Crystal & Space group & Case & measured & Functional & Remark & Result \\
\hline
Ag$_{4}$Br$_{3}$Cl & Amm2, no. 38 & - & - & PBEsol & - & electron band mass 0.21 m_0 \\
Zr$_{3}$Ta$_{6}$BC$_{2}$ & C2/m, no. 12 & - & - & HSE12s & - & D(E) averaged from about 0.4 eV below to about 0.4 eV above E$_{F}$ 0.424 states/eV per atom; mixing energy relative to ZrTa$_{2}$C and ZrTa$_{2}$B in the Cmmm structure -12.23 meV per atom \\
SrO$_{4}$ (strontium superoxide) & C2/c, no. 15 & - & - & HSE06 & - & Voigt–Reuss–Hill shear modulus 20.18 GPa; Young's modulus E in the Hill approximation 54.68 GPa; max. Γ phonon freq. (computed cell) 1349 cm⁻¹; Poisson's ratio from the Hill-averaged bulk and shear moduli 0.355; aggregate compressional wave velocity V$_{P}$ 4.782 km s⁻¹; S-wave velocity of the polycrystalline material 2.269 km s⁻¹ \\
Cs$_{2}$K$_{3}$RbS$_{2}$Se$_{3}$Te & P1, no. 1 & - & - & HSE06 & - & Cs–neighbour distance averaged over the 12 closest atoms 4.086 Å \\
Zr$_{2}$WSi$_{6}$ & C222, no. 21 & - & - & PET-OMat-S (machine-learned potential) & - & Voigt–Reuss–Hill shear modulus 105.9 GPa; Young's modulus E in the Hill approximation 255.5 GPa; Poisson's ratio from the Hill-averaged bulk and shear moduli 0.206; aggregate compressional wave velocity V$_{P}$ 6.707 km s⁻¹; S-wave velocity of the polycrystalline material 4.080 km s⁻¹; θ$_{D}$ from elastic constants 538.1 K \\
Al$_{6}$As$_{5}$Sb & C222, no. 21 & at 3 GPa & - & r2SCAN & - & volume per atom 23 Å^3/atom \\
GaAl4N3As2 & R3m & - & - & r2SCAN & - & volume per atom 15 Å^3/atom \\
Ra$_{2}$SrSeS$_{2}$ & C2/c, no. 15 & - & - & PBEsol & - & S-wave velocity of the polycrystalline material 2.060 km s⁻¹; θ$_{D}$ from elastic constants 212.1 K \\
InB4N5 & I-4m2 & - & - & r2SCAN & doubtful & electron band mass 2.16 m_0 \\
Al$_{2}$WO$_{6}$ & P$\bar{3}$1m, no. 162 & - & - & HSE06 & - & theoretical band gap 3.9 eV \\
MgZr4InC2 & P-6m2 & - & - & PBEsol & without LO-TO splitting & maximum zone-center phonon frequency (no LO-TO splitting) 581 cm⁻¹ \\
LaAu$_{4}$In & F$\bar{4}$3m, no. 216 & - & - & HSE06 & - & volume per atom 21 Å^3/atom \\
Mg$_{2}$GeSiN$_{4}$ & I$\bar{4}$, no. 82 & - & - & r2SCAN & without LO-TO splitting & maximum zone-center phonon frequency (no LO-TO splitting) 827 cm⁻¹ \\
Al$_{4}$SiGe$_{3}$O$_{14}$ & R$\bar{3}$m, no. 166 & - & - & r²SCAN+D3(BJ) & - & formation enthalpy -2.4 eV atom⁻¹ \\
Ga$_{2}$NSb & Pmc2$_{1}$, no. 26 & +1.2% uniaxial strain along [100] & - & HISS & - & theoretical band gap 0.0 eV \\
Hf$_{2}$ZnN & R$\bar{3}$m, no. 166 & +2.4% biaxial strain in the (0001) plane & - & r2SCAN & - & lowest zone-center optical phonon frequency (negative if imaginary) 109.9 cm⁻¹ \\
W$_{4}$Nb$_{2}$C$_{3}$Si$_{3}$ & P3m1, no. 156 & - & - & LDA & - & volume per atom 13 Å^3/atom \\
Hg$_{4}$STe$_{3}$ & R3m, no. 160 & - & - & PBEsol & - & volume per atom 32 Å^3/atom \\
SrSnS$_{2}$ & R$\bar{3}$m, no. 166 & on the lattice of SrPbS2 & - & GW (G0W0@PBE) & - & theoretical band gap 2.0 eV \\
delafossite YCuO$_{2}$ & R$\bar{3}$m, no. 166 & +2% biaxial strain in the (11-20) plane, other dimensions held & - & PBEsol & - & lowest zone-center optical phonon frequency (negative if imaginary) 122.6 cm⁻¹; mean high-frequency relative permittivity 4.976; long-wavelength index of refraction (isotropic average) 2.231 \\
Mg2Si & Fm-3m & - & a = 6.338 Å, density 1.94 g/cm³ (cubic, 298 K) & r2SCAN & - & length of lattice vector a 6.328 Å; calculated density 2.011 g/cm3; average distance from each atom to its closest neighbor 2.740 Å; shortest Si–X distance (X in the first shell) 2.740 Å; maximum first-shell bond length around silicon 2.740 Å \\
LaYMn2Os2P4 & C222 & - & - & r2SCAN & - & D(E) averaged from about 0.2 eV below to about 0.2 eV above E$_{F}$ 0.516 states/eV per atom \\
BeCN$_{2}$ & I$\bar{4}$m2, no. 119 & +2% uniaxial strain along [001] & - & r2SCAN & - & avg. transverse strain ε$_{T}$ -0.629 % \\
CaMgRh$_{2}$C$_{2}$ & Fmmm, no. 69 & on the lattice of CaMgRh2N2 & - & r2SCAN & - & D(E) averaged from about 0.4 eV below to about 0.4 eV above E$_{F}$ 0.375 states/eV per atom \\